Formula & Space group & System & expt. & Theory & Remark & Result \\
\hline
Cd3SSeTe & #44 & - & - & r2SCAN & - & calculated electronic band gap 0.95 eV \\
MnFe4 & Fmmm & (001) surface, 9.9 Å film & - & HSE06 & - & magnetic moment 2.91 μ_B/atom \\
Sr$_4$SbTe$_2$Cl & I4/mmm & (100) surface plane, film thickness 9.8 Å & - & HSE06 & - & ionisation energy 3.89 eV \\
Pd$_{10}$InHgSe$_2$ & I4/mmm & - & - & PET-MAD-S 1.6 (machine-learned potential) & - & bulk modulus B$_0$ 132 GPa \\
Cs$_2$CrF$_6$ & Fm$\bar{3}$m & - & - & PBEsol & - & largest local spin magnetic moment μ$_{spin}$ 1.688 μ_B \\
LaYNb$_2$O$_8$ & I$\bar{4}$ & - & - & LAK & doubtful: it includes the strain energy of another functional's geometry & E$_f$ -3.58 eV per atom \\
ordered In$_{0.625}$Ga$_{0.375}$Te$_{0.25}$Se$_{0.75}$ & P1 & cadmium at the indium position (site 1 of 5), substituted fraction x = 1/10 & - & LDA & doubtful: it includes the strain energy of another functional's geometry & substitution energy E$_{sub}$ 0.72 eV \\
MnGe$_4$Se$_5$ & I4 & (110) surface plane, film thickness 12.3 Å & - & LDA & - & largest local spin magnetic moment μ$_{spin}$ 4.092 μ_B \\
Ca3Pt3NiPd2Ge6 & F222 & - & - & HSE12 & doubtful: it includes the strain energy of another functional's geometry & CaPtPdGe$_2$–CaPtNiGe$_2$ mixing energy (I$\bar{4}$m2 endmembers as reference) -8.86 meV per atom \\
CaZrIr2 & P4/mmm & (110) surface, 11.4 Å film & - & r2SCAN & - & density of states within about 0.2 eV of the Fermi energy 0.789 states/eV per atom \\
L1₂-ordered Pt$_3$Ag & - & molybdenum at the platinum position, substituted fraction x = 1/24 & - & HSE06 & doubtful & substitution energy E$_{sub}$ -0.28 eV \\
Al$_2$Si$_2$P$_3$Br$_3$ & P31m & two-dimensional (2D) nanosheet, 1 ML & - & HSE06+D3 & - & calculated electronic band gap 3.32 eV \\
copper iron tin sulphide & I$\bar{4}$2m & (100) surface plane, film thickness 5.4 Å & bulk Cu2FeSnS4 (tetragonal stannite, I-42m): band gap 1.32 eV (powder, UV-Vis-NIR absorption) & HSE06 & not the ground state & calculated electronic band gap 0.00 eV \\
RbBeCl$_3$ & Cmc2$_1$ & (010) surface plane, film thickness 20.6 Å & - & HSE06 & - & surface energy per unit area 0.10 J/m^2 \\
cubic rubidium nickel trifluoride & Pm$\bar{3}$m & neutral rubidium self-interstitial, 30-atom simulation cell & - & PBEsol & doubtful & total magnetic moment per cell 0.000 μ_B; largest local spin magnetic moment μ$_{spin}$ 1.462 μ_B \\
PdAuCuSn$_2$ & - & (11$\bar{2}$0)-oriented slab, thickness ≈ 9 Å, indices referred to the ordered cell, Bi substituted for the outermost Sn & - & HSE06 & - & calculated electronic band gap 0.00 eV \\